Compound; Space group; System; observed; Functional; Result
MnNF; #31; at 2 GPa; -; PBEsol+U; computed band gap 0.6 eV
InAlS3; #161; under biaxial strain of -1% in the (0001) plane; -; PBEsol; "lattice constant a 6.234 Å; lattice constant c 16.94 Å; density 4.158 g/cm³; mean distance to the nearest neighbour 2.408 Å; shortest distance from Al to its first shell of neighbours 2.381 Å; longest distance from Al to its first shell of neighbours 2.467 Å"
C54 TiGe2; #70; +2% axial strain in the [100] direction; unstrained TiGe2 (Fddd): volume 15.97 Å³/atom (diffraction); HSE06; volume 16 Å³ per atom
CdSiP2; #115; -; -; PBEsol; mean electron mass 0.23 electron masses
Ag3Ni3Al; #160; -; -; PBEsol; volume 14 Å³ per atom
Ca2Cd3Cu2; C2/m; -; -; r²SCAN; "shortest distance from Cd to its first shell of neighbours 2.680 Å; longest distance from Cd to its first shell of neighbours 3.415 Å"
SiGe4C3; I-42m; +4.5% biaxial strain in the (100) plane, other dimensions held; -; HSEsol; computed smallest direct gap 0.807 eV
CaCu2Se2; P-3m1; -; -; r²SCAN; hole mass (harmonic mean over directions) 0.330 m_e